Ba<sub>2</sub>BrI<sub>3</sub> (space group P-4m2) by HSE06+BSE -> n(589 nm) with excitonic effects 2.165
AlInMgTe<sub>4</sub> (space group I-4), [100] axis strained uniaxially by +2% by DFT-PBEsol (remark: without LO-TO splitting) -> ω<sub>max</sub>(Γ) 318 cm-1
Li<sub>3</sub>PS<sub>3</sub> (space group R3m) by DFT-HSE06 -> cell volume per atom 18.2 Å³/atom
BGa<sub>2</sub>P<sub>3</sub> (space group P3m1) by DFT-PBEsol (remark: doubtful) -> static dielectric constant κ 12.0
AlN (space group Fm-3m) by GW (G0W0@HSE06) -> calculated E<sub>g</sub>^dir 8.238 eV [experiment: AlN (F-43m): smallest direct gap 5.93 eV (film, spectroscopic ellipsometry)]
KLi<sub>2</sub>RbSe<sub>2</sub> (space group P4mm) by DFT (LDA) -> hole effective mass (harmonic mean over directions) 0.840 m₀, Voigt–Reuss–Hill shear modulus 16.02 GPa, E<sub>Hill</sub> 40.49 GPa, second-order elastic constant C<sub>11</sub> 56.07 GPa, second-order elastic constant C<sub>12</sub> 12.29 GPa
ClF<sub>2</sub>Na (space group P6<sub>3</sub>/mmc) by G0W0+BSE -> ground-state direct-exciton binding energy 3.854 eV, n(589 nm) with excitonic effects 1.491
Al<sub>2</sub>As<sub>5</sub>Ga<sub>2</sub>In (space group I-4m2) by DFT-r2SCAN -> effective mass of electrons 0.08 m₀
AlAu<sub>2</sub>Cu (space group P4/mmm), in the unit cell of Pt<sub>2</sub>CuAl by DFT-PBEsol -> basal-plane ρλ 7.724 10⁻¹⁶ Ω m², ρλ along the c-axis 8.006 10⁻¹⁶ Ω m²
CsVN2 (space group Fd-3m) by DFT-HSE06 -> E<sub>form</sub> -0.80 eV/atom
CdGa<sub>2</sub>Se<sub>2</sub>Te<sub>2</sub> (space group C2), in the unit cell of MgGa<sub>2</sub>Se<sub>2</sub>Te<sub>2</sub> by DFT-r2SCAN -> static dielectric constant κ 10.8
barium carbonate (space group C2/m) by r²SCAN+D3(BJ) -> cell volume per atom 15.5 Å³/atom [experiment: BaCO3 (Pnma): volume 15.23 Å³/atom (298 K, diffraction)]